Computed values

Compound, Symmetry, System, Method, Remark, Result, experimental value
FeCo2Ga, P4/mmm, -, SevenNet-0 (machine-learned potential), -, mean atomic volume 11.6 Å³ per atom, FeCo2Ga (Fm-3m): volume 11.80 Å³/atom (diffraction)
PbHgSeTe, No. 25, -, GGA-PBEsol, without LO-TO splitting, top zone-centre optical mode 136 cm-1, -
C4H5BrClN3, No. 2, +4.5% biaxial strain in the (001) plane, HISS, -, calculated E_g^dir 4.175 eV; hole effective mass (harmonic mean over directions) 2.897 mₑ, -
SrMg4Ag5, No. 123, -, GGA-PBEsol, -, compression modulus 59 GPa, -
CsPbBr3, I4/mcm, -, PBE0-1/3, -, calculated band gap E_g 3.58 eV, -
IrGe2, No. 225, -, BLYP, -, compression modulus 112 GPa, -
CuFe3PtNi, No. 6, -, vdW-DF2, -, electronic density of states near the Fermi level (within about 0.2 eV) 0.813 states/eV per atom; spin polarization ratio near the Fermi energy -57.28 %; highest spin moment of any atom 2.676 μ_B, -
InGa3Al4P8, No. 160, -, GGA-PBEsol, -, hole effective mass (harmonic mean over directions) 0.376 mₑ, -
NaLiInGaS4, C2, -, MACE-MPA-0 (machine-learned potential), -, S-wave velocity of the polycrystalline material 2.086 km/s; Debye temperature (elastic) 241.2 K, -
La2C2As4ClF, No. 6, -, rMS-RPBEl, -, mean atomic volume 27.0 Å³ per atom, -
Zr4C2AsSe, No. 187, -, r²SCAN, -, electronic density of states near the Fermi level (within about 0.2 eV) 0.367 states/eV per atom, -
CaCu4SbAs, No. 65, -, GGA-PBEsol, -, electronic density of states near the Fermi level (within about 0.4 eV) 0.247 states/eV per atom, -
AuPTe, No. 8, -1.2% uniaxial strain along [010], GGA-PBEsol, -, mean atomic volume 21.7 Å³ per atom, -
Ag3Rh3Ir6Al4, No. 8, at 2 GPa, r²SCAN, -, mean atomic volume 14.4 Å³ per atom, -
NaZnP, No. 187, -, HSE, -, formation energy per atom -0.46 eV per atom, -
RuCoNi2Si8, No. 166, -2% uniaxial strain along [1-100], HSE, -, electronic density of states near the Fermi level (within about 0.4 eV) 0.208 states/eV per atom, -